Computed values

DFT (r2SCAN) gives alpha-PbO2-type tin dioxide in #60 (biaxial ε∥ = +1%, (010) plane) a calculated band gap of 1.8 eV. In experiments on SnO2 (Pbcn), the band gap is 3.74 eV (film, optical transmission).
DFT (r2SCAN) predicts that HfTa2Ge6 in C222 (-1% biaxial strain in the (100) plane) has a lattice constant a of 5.034 Å, a lattice constant b of 8.554 Å, a lattice constant c of 6.764 Å, a density of 11.13 g/cm³, a mean distance to the nearest neighbour of 2.655 Å and a shortest distance from Hf to its first shell of neighbours of 2.707 Å.